DFT results

We ran HSE06+BSE on GaAl2N3 (P3m1) (-1% uniaxial strain along [0001]) and found that its refractive index at 589 nm with excitons is 2.289. Experimentally, GaAl2N3 (alloy, P63mc) has a refractive index of 2.211 (film, along c, prism coupling at 632.8 nm).

When Hf1 O8 Sn3 (Immm, orthorhombic) is calculated with HSE06+BSE, the refractive index at 589 nm with excitons is 2.035.

When ZnGa2O4 spinel is calculated with HSE06+BSE, the refractive index at 589 nm with excitons is 2.022. Measurements on ZnGa2O4 (Fd-3m) find a refractive index of 2.074 (spinel, single crystal, at 300 nm, ellipsometry).

We ran HSE06+BSE on Hf1 Mg1 O5 Si1 (C2/c, monoclinic) and found that its refractive index at 589 nm with excitons is 1.860.

When Ge2 O6 Sn1 (P-31m, trigonal) is calculated with HSE06+BSE, the refractive index at 589 nm with excitons is 2.029.

We ran G0W0+BSE on chalcopyrite MgSiN2 (I-42d, tetragonal) (at 10 GPa) and found that its refractive index at 589 nm with excitons is 2.084.

We ran HSE06+BSE on YTlSe2 (P63/mmc) (-2% biaxial strain in the (0001) plane) and found that its refractive index at 589 nm with excitons is 3.301.

When zinc blende AlP is calculated with HSE06+BSE, the refractive index at 589 nm with excitons is 3.100. In the lab, it shows a refractive index of 3 (zincblende, at 500 nm).